Simulation summary

## La2NiTiO6 (space group #123)
DFT-PBE results
net magnetization: 0.05 μB per atom

## SrCdF4 (space group R-3m)
DFT-PBEsol results
min. optical phonon freq. at Γ (imag. as negative): 83.72 1/cm
mean high-frequency relative permittivity: 2.557
directionally averaged long-wavelength refractive index: 1.599
birefringence (n_e − n_o): -0.012

## ordered Ga0.6In0.4Sb (space group #44)
PET-MAD-S 1.6 (machine-learned potential) results
V/N: 31.3 Å3/atom

## Rb5CuSe3 (space group P-62m), +3% biaxial strain in the (11-20) plane
DFT-PBE results
V/N: 42.8 Å3/atom

## Al4NPAs2 (space group #8)
HSE06@PBE results
theoretical energy gap: 0.27 eV

## NbTi3O8 (space group C2/m), +1.2% biaxial strain in the (100) plane
GFN1-xTB (tight binding) results
E_strain: 2.084 meV atom⁻¹
mean in-plane stress σ_∥ (positive = tensile): 2.739 GPa

## Na5NiSN2 (space group #123)
DFT-PBEsol results
D(E) averaged from about 0.2 eV below to about 0.2 eV above E_F: 0.510 states/eV per atom
spin polarisation in the vicinity of the Fermi level: 98.65 %
largest single-site spin moment (m_max): 0.477 μB

## NiAs-type MoN (space group P63/mmc), +0.75% biaxial strain in the (0001) plane
DFT-PBE results
theoretical energy gap: 0.00 eV
observed: unstrained MoN (P63mc): band gap = 0 eV (a metal, no gap)

## TaNb2P3 (space group #44)
PET-OMat-S (machine-learned potential) results
min. optical phonon freq. at Γ (imag. as negative): 64.33 1/cm

## MoSO6 (space group #31), at 0.5 GPa
rev-vdW-DF2 results
longest Mo–X distance (X = first-shell neighbor): 1.864 Å
dilatation ΔV/V: -2.247 %

## wurtzite BeTe (space group P63mc), -3.6% biaxial strain in the (0001) plane
GW (G₀W₀@LDA) results
theoretical energy gap: 2.66 eV
observed: unstrained BeTe (zincblende, F-43m): band gap = 2.7 eV

## ordered In0.5Ga0.25Al0.25As0.5P0.5 (space group #25), +4.5% shear strain between [100] and [010]
DFT (LDA) results
electron effective mass: 0.07 m_0

## cubic CsSnBr3
DFT-PBE results
compression modulus: 19 GPa

## BaMnSTe (space group #25)
PET-OMat-S (machine-learned potential) results
remark: without LO-TO splitting
top zone-centre optical mode: 328 1/cm

## ordered Sn0.1Si0.4Ge0.5 (space group #82), +1% uniaxial strain along [001]
optB86b-vdW results
electron effective mass: 0.26 m_0

## InB3Al2N6 (space group #156)
DFT-PBEsol results
orientationally averaged effective hole mass (harmonic average): 1.123 m_0

## AlN, -2.4% biaxial strain in the (10-10) plane, other dimensions held
DFT-PBEsol results
min. optical phonon freq. at Γ (imag. as negative): 233.4 1/cm
mean high-frequency relative permittivity: 4.489
observed: unstrained AlN (P63mc): electronic permittivity = 4.6

## SnNiPF (space group #123), at 4 GPa
DFT-HSE06 results
largest single-site spin moment (m_max): 1.012 μB

## ScN (space group #216), on the lattice of InN
DFT-r2SCAN results
Voigt–Reuss–Hill shear modulus: 50.65 GPa
Young's modulus (Voigt–Reuss–Hill average): 132.5 GPa
elastic stiffness c11: 155.0 GPa
elastic stiffness c12: 94.76 GPa
elastic stiffness c44: 71.76 GPa

## ordered WS0.75Se1.25 (space group #8), +1.5% biaxial strain in the (100) plane
PBE+D3(BJ) results
V/N: 19.4 Å3/atom

## NaLaSn2O6 (space group #123)
DFT-PBEsol results
mass per unit volume: 6.225 g/cc
nearest-neighbor distance averaged over all atoms: 2.175 Å
lattice parameter a: 4.021 Å
length of lattice vector c: 8.173 Å
average nearest-neighbor distance at the 6-coordinate Sn site: 2.037 Å

## NaAuO (space group #67)
DFT-PBEsol results
theoretical smallest direct gap: 1.685 eV

## CuSnO2 (space group #99)
r2SCAN+rVV10 results
ΔE_f: -0.97 eV/atom

## FePS3 (space group #12), +0.75% biaxial strain in the (001) plane
rVV10 results
lattice parameter a: 5.995 Å
b lattice parameter: 10.43 Å
length of lattice vector c: 6.672 Å
mass per unit volume: 3.058 g/cc
nearest-neighbor distance averaged over all atoms: 2.155 Å
distance from iron to the closest atom in its first coordination shell: 2.513 Å
observed: FePS3 (C2/m): a = 5.94, b = 10.26 Å (on the paper's own axes); unstrained FePS3 (C2/m): density = 3.1 g/cm³ (X-ray density, X-ray diffraction)

## LuTaN2F2 (space group P-4m2)
GW (G₀W₀@PBE) results
remark: doubtful
theoretical energy gap: 3.46 eV

## Nb2WTiO8 (space group Pm), +1.6% biaxial strain in the (001) plane, other dimensions held
DFT (LDA) results
D(E) averaged from about 0.4 eV below to about 0.4 eV above E_F: 0.494 states/eV per atom

## KTl2Mn2F7 (space group I4/mmm)
PBE+U results
lattice parameter a: 4.278 Å
length of lattice vector c: 22.53 Å

## Pd2AgSn2 (space group P3m1)
DFT-PBE results
D(E) averaged from about 0.2 eV below to about 0.2 eV above E_F: 0.349 states/eV per atom

## Nb3MoRu4 (space group #47), at 10 GPa
LAK results
D(E) averaged from about 0.2 eV below to about 0.2 eV above E_F: 1.039 states/eV per atom

## cubic PbZrO3, at 12 GPa
LDA (VWN) results
theoretical smallest direct gap: 2.368 eV

## AgCuI2, 2D slab
PBE+D3(BJ) results
valence band maximum below the vacuum level: 5.13 eV

## CrRh6B3 (space group Cm)
DFT-PBE results
net magnetization: 0.00 μB per atom